First-principles data

PBEsol predicts that the fluorite-type cobalt disilicide (311) surface (9.6-Å-thick slab) has an average DOS within approximately ±0.2 eV of the Fermi level of 0.509 states/eV per atom. r2SCAN predicts that a neutral Cu-on-W antisite in trigonal TiWCu (space group #156) (27-atom host supercell) has an average DOS within approximately ±0.4 eV of the Fermi level of 1.018 states/eV per atom. PBEsol predicts that hexagonal ordered TiSi$_{0.5}$Ge$_{0.5}$ (space group #187) has an average v$_F$ of 3.056 10⁵ m/s. AM05 gives RbNa3F4 (space group Pm-3m) a G$_H$ of 22.94 GPa, an E$_{Hill}$ of 57.48 GPa, a max. Γ phonon freq. (computed cell) of 337.2 1/cm, a Poisson's ratio (Hill) of 0.253, a polycrystalline longitudinal sound velocity of 4.862 km s⁻¹ and a speed of sound (shear waves, polycrystal) of 2.797 km s⁻¹. r2SCAN predicts that a (100) film of iron diarsenide (slab thickness of about 10 Å) (remark: doubtful) has a work function of 4.8 eV. HSE06@PBE predicts that a sheet of beta-InSe (space group P63/mmc) (2 layers) has a calculated band gap of 1.6 eV. Experiment gives bulk InSe (P63/mmc) a band gap of 1.27 eV (300 K, optical absorption). optB88-vdW gives a neutral N vacancy (site 1 of 2) in beta-Si3N4 (space group P63/m) (42-atom cell, Si-rich) (remark: doubtful: it includes the strain energy of another functional's geometry) an E$_{form}$ of 3.7 eV. PBEsol predicts that the α-gallium nitride (10-10) surface (11.0-Å-thick slab) has an E$_{vac}$ − E$_{CBM}$ of 4.1 eV. Measurements on it find an electron affinity of 4.06 eV ((10-10) face, scanning tunnelling spectroscopy in vacuum). LDA predicts that a sheet of WMoSTe3 (space group Cm) (1 layer) (remark: doubtful) has an E$_{vac}$ − E$_{CBM}$ of 4.3 eV. PBE predicts that a neutral vacancy on the Si sublattice (next to 4 Ni) in trigonal CoNi$_2$Si$_6$ (space group #164) (36-atom host supercell) (remark: doubtful) has an average DOS within approximately ±0.4 eV of the Fermi level of 0.256 states/eV per atom. CHGNet 0.3.0 (machine-learned potential) gives the cubic Au$_3$Cu (111) surface (space group #221) (4.6-Å-thick slab) a surface energy of 0.4 J/m^2. revPBE predicts that rhombohedral NaLiTaNbO$_6$ (space group #146) has an orientationally averaged effective hole mass (harmonic average) of 3.211 mₑ. r2SCAN predicts that the orthorhombic ordered W$_{0.25}$Mo$_{0.75}$C (100) surface (space group #44) (7.2-Å-thick slab) (remark: doubtful: it includes the strain energy of another functional's geometry) has a surface energy of 3.7 J/m^2. SevenNet-0+D3(BJ) (machine-learned potential) gives the (10-10) surface of wurtzite AlAs (space group P63mc) (6.9 Å film) a surface energy of 0.7 J/m^2. HSE06@PBE gives A-lanthanum oxide a calculated band gap of 5.7 eV. Experiment gives it a band gap of 6.0 eV. r2SCAN predicts that Ga at the Ti position in orthorhombic ordered Hf$_{0.5}$Ti$_{0.5}$O$_2$ (space group #18) (1/4 substitution) has a substitution energy E$_{sub}$ of 6.3 eV. r2SCAN gives rhombohedral GeCr$_2$SiSe$_6$ (space group #146) a calculated band gap of 1.1 eV. LDA gives the (11-20) surface of GaAlNAs (space group R3m) (3.5 Å film) an ionization potential of 5.6 eV. SevenNet-0 (machine-learned potential) gives the hexagonal HfNi$_3$ (0001) surface (space group #194) (8.6-Å-thick slab) a surface energy of 1.7 J/m^2. PBEsol+D3(BJ) gives a neutral vacancy on the Mg sublattice (site 1 of 2) in monoclinic Mg$_2$GeSiN$_4$ (space group #4) (32-atom host supercell) a calculated width of the largest electronic gap close to E$_F$ of 2.771 eV and a calculated highest occupied to lowest unoccupied eigenvalue gap of 0.000 eV. PET-OMat-S (machine-learned potential) gives monoclinic Ni$_3$PdSiGe$_3$ (space group #6) a G$_H$ of 50.39 GPa, an E$_{Hill}$ of 134.4 GPa, a max. Γ phonon freq. (computed cell) of 362.1 1/cm, a formation energy referenced to the P21/m phases of Pd$_4$SiGe$_3$ and Ni$_4$SiGe$_3$ of 18.59 meV/atom, a Poisson's ratio (Hill) of 0.334 and a polycrystalline longitudinal sound velocity of 5.087 km s⁻¹. PBEsol gives the Rh2O3(II)-type indium oxide (010) surface (8.3-Å-thick slab) an E$_{vac}$ − E$_{CBM}$ of 6.0 eV. In the lab, In2O3 (Ia-3) shows an electron affinity of 4.45 eV. TPSS gives N at the O position in rhombohedral KBe$_2$BO$_3$F$_2$ (space group #155) (1/12 substitution) a cell spin magnetic moment of 1 μ_B and a maximum local spin moment of 0.562 μ_B. PBEsol gives the trigonal CrFeTe$_2$ (10-10) surface (space group #164) (6.9-Å-thick slab) a magnetic moment per atom of 1.3 μB/atom. GFN1-xTB (tight binding) gives N at the S position (site 4 of 4) in hexagonal TaMo$_3$S$_8$ (space group #187) (4.17% N doping) (remark: doubtful: it relaxed to a cell whose proportions differ from the given one's by over 8%) an average DOS within approximately ±0.4 eV of the Fermi level of 0.189 states/eV per atom. vdW-DF-cx gives the trigonal Au$_2$CuSn$_3$ (10-10) surface (space group #164) (11.1-Å-thick slab) a work function of 4.3 eV. PBE+D3(BJ) predicts that neutral interstitial Ag in trigonal NaAg$_2$Br$_2$I (space group #156) (24-atom host supercell) has a calculated width of the largest electronic gap close to E$_F$ of 1.024 eV and a calculated highest occupied to lowest unoccupied eigenvalue gap of 0.000 eV. PBEsol predicts that a neutral Ni-on-Cu antisite in NiCuAl5 (space group R3m) (28-atom cell, from the pure elements) has an E$_{form}$ of -0.6 eV. HSE03 predicts that neutral interstitial Si in zinc silicate-II (28-atom host supercell) has a calculated width of the largest electronic gap close to E$_F$ of 2.171 eV and a calculated highest occupied to lowest unoccupied eigenvalue gap of 2.171 eV. When undoped Zn2SiO4 (willemite, R-3) is measured, the band gap is 5.4 eV. PBEsol gives the rhombohedral InGaO$_3$ (0001) surface (space group #148) (18.8-Å-thick slab) an ionization potential of 6.3 eV. PBE gives trigonal NbReSi (space group #157) an average DOS within approximately ±0.4 eV of the Fermi level of 0.586 states/eV per atom. LDA predicts that a neutral N vacancy (next to 1 Ge and 2 Si) in Ge3Si3N8 (space group P-6) (28-atom cell) (remark: doubtful) has a cell spin magnetic moment of 0.192 μ_B and a maximum local spin moment of 0.044 μ_B.